Calculated properties

AlGaCu2Te4 [I-42m, no. 121] by PBE0 -> calculated widest gap in the density of states around EF 1.810 eV, calculated highest occupied to lowest unoccupied eigenvalue gap 1.810 eV; vs experiment: AlGaCu2Te4 (alloy, I-42d): band gap = 1.42 eV (nanostructure)
HgCuSeBr [Pmma, no. 51], antimony incorporated on the mercury sublattice (Sb_Hg) (site 2 of 2), 1 out of 8 by HSE -> calculated widest gap in the density of states around EF 1.147 eV, calculated highest occupied to lowest unoccupied eigenvalue gap 0.236 eV, net μ_spin per cell 1 Bohr magnetons, maximum site-projected spin moment 0.228 Bohr magnetons
Zn2MgO3 [Amm2, no. 38] by DFT-LDA -> calculated widest gap in the density of states around EF 1.160 eV, calculated highest occupied to lowest unoccupied eigenvalue gap 1.160 eV; vs experiment: Zn2MgO3 (alloy, P63mc): band gap = 3.99 eV (film, optical transmission)
LiBC2O4F2 [Cmcm], neutral C vacancy, 40-atom cell by B3PW91 -> calculated widest gap in the density of states around EF 5.047 eV, calculated highest occupied to lowest unoccupied eigenvalue gap 5.047 eV
LaVO4 (lanthanum vanadate) [P2_1/c, no. 14], titanium incorporated on the vanadium sublattice (Ti_V), 1 out of 4 by DD-r2SCANH (remark: doubtful) -> calculated widest gap in the density of states around EF 3.527 eV; vs experiment: LaVO4 (P21/c): optical gap = 3.4 eV (roughly, from a Tauc plot that assumes an indirect gap, at room temperature, by diffuse reflectance, on a polycrystal)
HfAg2Rb2S4 [C222, no. 21], niobium incorporated on the hafnium sublattice (Nb_Hf), 1 out of 4 by HSE -> calculated widest gap in the density of states around EF 1.743 eV, calculated highest occupied to lowest unoccupied eigenvalue gap 0.959 eV, net μ_spin per cell 1 Bohr magnetons, maximum site-projected spin moment 0.609 Bohr magnetons
KNaCu2Te2 [P-3m1] by HSE -> calculated widest gap in the density of states around EF 1.603 eV, calculated highest occupied to lowest unoccupied eigenvalue gap 1.603 eV
BaHfN2 [P4/nmm], Ta substituting for Hf, 1 in 8 by r²SCAN -> calculated widest gap in the density of states around EF 1.300 eV, calculated highest occupied to lowest unoccupied eigenvalue gap 0.000 eV; vs experiment: undoped BaHfN2 (P4/nmm): band gap = 2.17 eV (polycrystal, optical absorption edge)
LaAuS2 [Pmma] by r2SCAN+D4 -> calculated widest gap in the density of states around EF 0.282 eV, calculated highest occupied to lowest unoccupied eigenvalue gap 0.282 eV
BiMnS2Br [C2/m, no. 12], neutral antisite bismuth on the sulfur sublattice (Bi_S) (3-fold site), simulation box of 30 atoms by HSE (remark: not the ground state) -> calculated widest gap in the density of states around EF 0.648 eV, calculated highest occupied to lowest unoccupied eigenvalue gap 0.000 eV, net μ_spin per cell 29 Bohr magnetons, maximum site-projected spin moment 4.543 Bohr magnetons
AlGaBN3 [Cmc2_1, no. 36] by DFT-LDA -> calculated widest gap in the density of states around EF 3.644 eV, calculated highest occupied to lowest unoccupied eigenvalue gap 3.644 eV
FeCaSbO5 [C2/c, no. 15] by HSE -> calculated widest gap in the density of states around EF 4.078 eV, calculated highest occupied to lowest unoccupied eigenvalue gap 4.078 eV, maximum site-projected spin moment 3.959 Bohr magnetons
InLaF6 [Fm-3m, no. 225], sulfur incorporated on the fluorine sublattice (S_F), 1 out of 24 by HSE -> calculated widest gap in the density of states around EF 2.761 eV, calculated highest occupied to lowest unoccupied eigenvalue gap 2.544 eV, net μ_spin per cell 1 Bohr magnetons, maximum site-projected spin moment 0.702 Bohr magnetons
CdCu2SiS2Se2 [Fmm2, no. 42], iodine incorporated on the selenium sublattice (I_Se), 1 out of 8 by r2SCAN+D3(BJ) -> calculated widest gap in the density of states around EF 0.901 eV, calculated highest occupied to lowest unoccupied eigenvalue gap 0.000 eV
Al2GaP3 [P2_1, no. 4], zinc incorporated on the gallium sublattice (Zn_Ga), 1 out of 4 by r2SCAN+rVV10 -> calculated widest gap in the density of states around EF 1.903 eV, calculated highest occupied to lowest unoccupied eigenvalue gap 0.000 eV
CoAuS2 [R-3m, no. 166], nickel incorporated on the cobalt sublattice (Ni_Co), 1 out of 7 by MN15 -> calculated widest gap in the density of states around EF 2.148 eV, calculated highest occupied to lowest unoccupied eigenvalue gap 2.148 eV, net μ_spin per cell 1 Bohr magnetons, maximum site-projected spin moment 0.239 Bohr magnetons
Ba3WO6 (tribarium tungstate) [P2_1/c, no. 14], nitrogen incorporated on the oxygen sublattice (N_O) (site 1 of 3), with 8.33% nitrogen by TASK -> calculated widest gap in the density of states around EF 1.602 eV, calculated highest occupied to lowest unoccupied eigenvalue gap 1.602 eV
tetragonal barium molybdate, indium incorporated on the molybdenum sublattice (In_Mo), 1 out of 4 by HSE -> calculated widest gap in the density of states around EF 2.668 eV, net μ_spin per cell 3 Bohr magnetons, maximum site-projected spin moment 0.878 Bohr magnetons; vs experiment: undoped BaMoO4 (scheelite, I41/a): optical gap = 4.3 eV (powder, solid-state synthesis at 900 C, crystallite size 154 nm, UV-Vis absorption)
Ca2BiSbO6 [R-3], W substituting for Sb, 1 in 4 by HSE -> calculated widest gap in the density of states around EF 1.981 eV, calculated highest occupied to lowest unoccupied eigenvalue gap 0.872 eV, net μ_spin per cell 1 Bohr magnetons, maximum site-projected spin moment 0.486 Bohr magnetons
Ag2CdZn3Ga2S8 [P1] by DD-PBE0 -> calculated widest gap in the density of states around EF 2.733 eV, calculated highest occupied to lowest unoccupied eigenvalue gap 2.733 eV
Al2GaInP4 [Pmm2, no. 25] by DFT-LDA -> calculated widest gap in the density of states around EF 1.422 eV, calculated highest occupied to lowest unoccupied eigenvalue gap 1.422 eV
FeSi-type RuSi [P213] by r2SCAN+D3(BJ) -> calculated widest gap in the density of states around EF 0.295 eV, calculated highest occupied to lowest unoccupied eigenvalue gap 0.295 eV; vs experiment: band gap = 0.31 eV (activated resistivity)
GaIn6N7 [I-4m2, no. 119], aluminum incorporated on the indium sublattice (Al_In) (site 3 of 3), with 16.7% aluminum by PBE0+SOC -> calculated widest gap in the density of states around EF 1.814 eV, calculated highest occupied to lowest unoccupied eigenvalue gap 1.814 eV
In3Ga2P4As [Cm] by GGA-PBEsol -> calculated widest gap in the density of states around EF 0.609 eV, calculated highest occupied to lowest unoccupied eigenvalue gap 0.609 eV